Computed values

r2SCAN gives Ga₃Ru₂CoGe₂ [P-1] a magnetic moment per atom of 0.00 μ_B/atom.
r2SCAN predicts that cubic In₂CdS₄ has a dn_avg/dP of -5.80 10⁻³ per GPa, a maximum stress-optic constant C of 26.71 per TPa, a max. AOFM for longitudinal acoustic waves of 7.67 10⁻¹⁵ s³/kg and a largest Brillouin scattering figure of merit n⁷p²/ρv of 21.2 10⁻⁹ m² s/kg.
r2SCAN+rVV10 predicts that Pd₂CaP₂ [I4/mmm] has a bandwidth of hyperbolic dispersion of 0.00 eV, a chroma of 4, a L* of 71, an a* (+ red, − green) of -1, a yellowness (b*) of 4 and a minimum plasma energy over polarizations of 4.48 eV.
PBEsol gives Ca3Ag2ZnPb3 [P-6m2] a volumetric mass density of 7.61 g/cm³ and an electronic density of states at the Fermi level N(EF) of 0.41 per eV per atom.
When Na2CaS2O8 (C2/c) is measured, the density is 2.8 g/cm³ (glauberite). r2SCAN predicts that glauberite (Na₂CaS₂O₈) has a volumetric mass density of 2.82 g/cm³, an energy relative to competing phases of 0 meV atom⁻¹ and a cohesive energy per atom of 4.69 eV/atom.
r2SCAN+rVV10 gives La₃Si₂As₂ [R-3m] a volumetric mass density of 5.70 g/cm³, an energy relative to competing phases of 23 meV atom⁻¹, a cohesive energy per atom of 5.40 eV/atom and an electronic density of states at the Fermi level N(EF) of 0.30 per eV per atom.
r2SCAN predicts that Th₄Si₃Te₂ [P-3m1] has a mean atomic volume of 27.4 Å³/atom.
r2SCAN+rVV10 gives GaY₂I₂ [P-3m1] a mean atomic volume of 31.9 Å³/atom.
When Sb2O3 (Pccn) is measured, the optical gap is 3.32 eV (taking the transition as direct, at an unstated temperature, by diffuse reflectance, on a powder). GW (G0W0 from r2SCAN) gives beta-Sb₂O₃ (start: r²SCAN) a calculated VBM–CBM gap of 3.50 eV.
r2SCAN gives MgLiSCl [P4/mmm] a mean atomic volume of 17.2 Å³/atom.
optB88-vdW gives Sr₃AsP [R-3] an enthalpy of formation of -1.18 eV/atom.
optB86b-vdW gives GeBrCl [Pc] a mean atomic volume of 28.1 Å³/atom.
r2SCAN, from the optical spectrum gives Pd₂SrGe₂ [I4/mmm] a free-carrier plasma frequency ωp of 5.45 eV.
r2SCAN+rVV10 predicts that ZnCu₂I₄ [I-42m] has a mean atomic volume of 30.3 Å³/atom.
When RbOH (orthorhombic) is measured, the formation enthalpy is -413 kJ/mol (298 K). r2SCAN predicts that RbOH [P4/nmm] has an enthalpy of formation of -1.37 eV/atom.
In experiments on CuSbS2 (Pnma), the formation enthalpy is -0.3288 eV/atom (powder, 298 K, EMF with a Cu+ solid electrolyte). HSE06+D3 gives CuSbS2 [Pnma] an enthalpy of formation of -0.33 eV/atom.